Simulation summary

When indium aluminum oxide (InAlO$_3$) (R3c) is calculated with GGA-PBE (remark: without LO-TO splitting), the highest-frequency Γ mode without LO–TO splitting is 656 cm^-1.
When a thin film exposing the (101) face of hafnium oxide (HfO$_2$) (ca. 9 Å thick) is calculated with PW91, the ionization potential is 6.80 eV.
We ran HSE06@PBE on aluminum gallium oxide (AlGaO$_3$) (R32) and found that its calculated bandgap energy is 5.84 eV. When AlGaO3 (alloy, R-3c) is measured, the band gap is 6.45 eV (film, XPS energy-loss onset).
When Hf3Co2RuB3 (Amm2) is calculated with r²SCAN, the calculated bandgap energy is 0.00 eV.